Mg3P2 (space group Pn-3m) was studied in DFT (PBEsol), where its density equals 2.093 g/cm³, its mean distance to the nearest neighbour equals 2.590 Å, its lattice constant a equals 5.982 Å and its mean distance from the Mg site to its 4 nearest neighbours equals 2.590 Å. When Mg3P2 (Pn-3m) is measured, a = 5.92 Å (diffraction). When Mg3P2 (Ia-3) is measured, the density is 2.055 g/cm³. ordered CGe1.5Si1.5 (space group Cm) was studied in GFN1-xTB (tight binding), where its volume equals 17 Å³/atom. FeMgO2 (space group R-3m) was studied in PET-OMat-S (machine-learned potential), where its lowest optical phonon at the zone centre (negative if imaginary) equals 190.5 cm⁻¹. LaO3Sc (space group P63/mmc) (uniaxial strain ∥ [0001]: +3%) was studied in DFT (PBEsol), where its volume equals 15 Å³/atom. Experiment gives unstrained LaO3Sc (Pnma) a volume of 13.31 Å³/atom (diffraction).